{"formula": "TaY3O7", "sg": "Cmcm", "xc": "GGA-PBEsol", "formation energy [eV per atom]": -3.49}
{"formula": "AuPtW", "sg": "I4mm", "xc": "MACE-MPA-0 (machine-learned potential)", "formation energy [eV per atom]": 0.00}
{"formula": "ScMnRh2", "sg": "P4/mmm", "xc": "HSE12s", "volume per atom [A^3/atom]": 15.4}
{"formula": "Ta3Ti", "sg": "P4/nmm", "xc": "GGA-PBEsol", "theoretical density [g/cm3]": 14.10, "average nearest-neighbor distance ⟨dNN⟩ [Å]": 2.814, "unit cell dimension a [Å]": 3.271, "unit-cell edge length c [Å]": 13.00, "average first-shell bond length around the Ta site [Å]": 2.968}
{"formula": "ordered ReS1.25Se0.75", "sg": "Cm", "xc": "r2SCAN+D3(BJ)", "mean Re-site bond distance (CN = 6) [Å]": 2.449}
{"formula": "TaSrO2", "sg": "C2/m", "xc": "r²SCAN", "formation energy [eV per atom]": -1.98}
{"formula": "FrAsN2", "sg": "Fd-3m", "xc": "HSE", "volume per atom [A^3/atom]": 16.9}
{"formula": "Zn4BeSeTe4", "sg": "R3m", "xc": "OFR2", "remark": "doubtful: it includes the strain energy of another functional's geometry", "formation energy [eV per atom]": -0.51}
{"formula": "PdNbZr2", "sg": "P4/mmm", "xc": "SCAN", "formation energy [eV per atom]": -0.39}
{"formula": "Sn2GeSi5", "sg": "Cmm2", "xc": "r²SCAN", "remark": "without LO-TO splitting", "maximum zone-center phonon frequency (no LO-TO splitting) [cm-1]": 454}
{"formula": "Ni4AuPdRh2Ge4", "sg": "I4mm", "xc": "SCAN", "remark": "doubtful: it includes the strain energy of another functional's geometry", "ΔE_mix vs. P4mm RhPdNi2Ge2 and P4mm RhAuNi2Ge2 [meV atom⁻¹]": -5.067}
{"formula": "Be2Zn4S2TeSe3", "sg": "C2", "xc": "r²SCAN", "lowest optical phonon frequency at Γ (imaginary shown as negative) [cm-1]": 65.27, "⟨ε∞⟩": 6.149, "directionally averaged long-wavelength refractive index": 2.480}
{"formula": "SrMgS4", "sg": "I222", "xc": "r2SCAN+D3(BJ)-ATM", "static dielectric constant": 10.3}
{"formula": "AlGaZnO4", "sg": "I-4", "xc": "PBEsol+D3(BJ)", "remark": "doubtful: it includes the strain energy of another functional's geometry", "formation energy [eV per atom]": -2.05}
{"formula": "PtMn", "sg": "P4/mmm", "case": "-0.8% uniaxial strain along [001]", "xc": "r²SCAN", "remark": "doubtful: the run may have ended in a false, metastable or unconverged electronic or spin state", "unit cell dimension a [Å]": 2.850, "unit-cell edge length c [Å]": 3.631, "measured": "unstrained PtMn (P4/mmm): a = 2.726, c = 3.712 Å (diffraction)"}
{"formula": "ordered HgS0.75Se0.25", "sg": "P3m1", "xc": "GGA-PBEsol", "Voigt–Reuss–Hill shear modulus [GPa]": 15.29, "Young's modulus E in the Hill approximation [GPa]": 42.12, "c11 [GPa]": 79.09, "c12 [GPa]": 50.17, "c13 [GPa]": 41.68, "c33 [GPa]": 90.57}